DFT results

1. Bi₂SbAsS₆Se₂ in P1, no. 1, on the lattice of In2SbAsS6Se2: DFT (PBEsol) computed E_gap 0.97 eV
2. Pb₂ZnWO₆ (lead zinc tungstate) in I4/m, no. 87: MACE-MPA-0 (machine-learned potential) average volume per atom 13.4 Å³/atom
3. Ta₂TiSi₃C₆ in P3m1, no. 156: DFT (LDA) (remark: doubtful: it includes the strain energy of another functional's geometry) heat of formation 0.01 eV/atom
4. intermetallic TiNbNi₂Zn₂ in P3̄m1, no. 164, +1.5% biaxial strain in the (0001) plane, other dimensions held: WC N(E) within ~0.2 eV of EF 0.503 states/eV per atom
5. Mg₂Sc₂S₃Te₂ in P3̄m1, no. 164, on the lattice of Mg2Al2S3Te2: DFT (LDA) computed E_gap 1.28 eV
6. C₂H₆N₁₀O₂ in P1̄, no. 2, +2% biaxial strain in the (001) plane, other dimensions held: r2SCAN+D3(BJ) computed E_gap 3.60 eV
7. Cs3SO4H in P-43m, -1% uniaxial strain along [111]: TASK computed E_gap 5.28 eV
8. LaIrGa2 in Cmcm: DFT (PBEsol) bulk modulus B0 104 GPa
9. hafnium zirconium platinum germanide HfZr₂Pt₄Ge₄ in Immm, no. 71, at 4 GPa: DFT (r2SCAN) longest center-to-vertex distance in the Zr coordination polyhedron 3.235 angstrom, volume change -2.086 %
10. iridium germanide Ir₃Ge in Pm3̄m, no. 221, on the lattice of Ni3Ge: SevenNet-l3i5 (machine-learned potential) aggregate compressional wave velocity VP 6.919 km/s, transverse acoustic velocity vT in polycrystalline form 2.144 km/s, θD from elastic constants 323.5 K
11. ordered Mg₀.₅Cd₀.₂₅Zn₀.₂₅S in P3m1, no. 156, P3m1 order with 10% unlike pairs: PET-OMAD-S (machine-learned potential) relative energy vs. the P3m1 ordering with 20% heteroatomic pairs -0.140 meV/atom
12. vanadium molybdenum carbide V₃MoC₄ in P4/mmm, no. 123: hybrid DFT (HSE06) average volume per atom 9.1 Å³/atom
13. BeTiIrAl in F-43m: N12 (remark: doubtful) average electronic part of the relative permittivity 24.11, static refractive index n(0) averaged over directions 4.911
14. Mg10SeSTe8 in C222: DFT (PBEsol) direction-averaged hole mass mh (harmonic mean) 0.455 m0
15. C₁₄H₁₂N₂O₄ in P1̄, no. 2: PET-OMAD-S+D3(BJ) (machine-learned potential) average volume per atom 9.0 Å³/atom; vs measured: volume = 9.58 Å³/atom (150 K, diffraction)
16. O in C2/m, at 6 GPa: rev-vdW-DF2 electron effective mass 1.16 m0
17. ZrMnIrGe in F-43m: DFT (r2SCAN) elastic stiffness c44 80.84 GPa, ν (Hill average) 0.320, aggregate compressional wave velocity VP 5.331 km/s, transverse acoustic velocity vT in polycrystalline form 2.742 km/s, θD from elastic constants 371.9 K
18. barium titanium ruthenium oxide Ba₄TiRuO₈ in Cmmm, no. 65, -1% uniaxial strain along [010]: DFT (PBEsol) N(E) within ~0.4 eV of EF 0.265 states/eV per atom, spin polarization ratio near the Fermi energy -89.65 %, largest local spin magnetic moment μ_spin 1.307 μ_B, strain energy 0.776 meV/atom, axial stress under uniaxial loading (tensile positive) -1.617 GPa
19. iron copper oxide FeCuO₃ in R3̄, no. 148: PBEsol+DMFT highest long-lived on-site d-electron moment in the paramagnetic (PM) phase 1.993 μ_B, largest equal-time local magnetic moment of any d shell 2.327 μ_B
20. scandium lithium silicide Sc₃Li₄Si₄ in Immm, no. 71, on the lattice of Sc3Cu4Si4: DFT (PBEsol) N(E) within ~0.4 eV of EF 0.256 states/eV per atom
21. PdS6Br2 in P-1, -1% uniaxial strain along [001]: DFT (LDA) electron effective mass 1.07 m0
22. Co8Cu in I4/mmm: PET-OMat-S (machine-learned potential) frequency of the lowest Γ-point optical mode (negative values denote imaginary frequencies) 152.9 cm-1
23. Pd6AuAg in P4/mmm, on the lattice of Pd6AuCu: PET-MAD-S 1.6 (machine-learned potential) polycrystalline shear modulus in the Voigt-Reuss-Hill approximation 50.29 GPa, E_Hill 138.5 GPa, elastic stiffness c11 222.9 GPa, elastic stiffness c12 167.8 GPa, elastic stiffness c13 170.5 GPa, elastic stiffness c33 222.6 GPa
24. scandium indium nitride Sc₂InN in R3̄m, no. 166: AM05 (remark: doubtful: it includes the strain energy of another functional's geometry) heat of formation -1.35 eV/atom
25. Ga₅N₂P₂Sb in I4̄m2, no. 119: PET-OMat-S (machine-learned potential) elastic stiffness c44 50.16 GPa, ν (Hill average) 0.288, aggregate compressional wave velocity VP 5.188 km/s, transverse acoustic velocity vT in polycrystalline form 2.833 km/s, θD from elastic constants 356.8 K
26. Sn3Cd2SeTe4 in R3m: PET-MAD-S 1.6 (machine-learned potential) bulk modulus B0 45 GPa
27. Ga₃Se₂S in P3m1, no. 156, at 2 GPa: r2SCAN+D3(BJ) computed min. direct gap 1.460 eV
28. platinum aluminum germanide Pt₄Al₅Ge in Cmmm, no. 65: DFT (PBEsol) N(E) within ~0.2 eV of EF 0.305 states/eV per atom
29. Mn₂CrIr₂CuGa₂ in P4̄m2, no. 115: DFT (r2SCAN) N(E) within ~0.2 eV of EF 0.527 states/eV per atom, spin polarization ratio near the Fermi energy -17.68 %, largest local spin magnetic moment μ_spin 3.671 μ_B
30. Pb₄CdS₂Te₃ in Cm, no. 8, at 1 GPa: DFT (r2SCAN) computed E_gap 0.71 eV
31. intermetallic Ta₁₁Mo in Cmmm, no. 65: N12 N(E) within ~0.4 eV of EF 1.199 states/eV per atom
32. MnCo4In5 in P4/mmm: PET-OMat-S (machine-learned potential) bulk modulus B0 100 GPa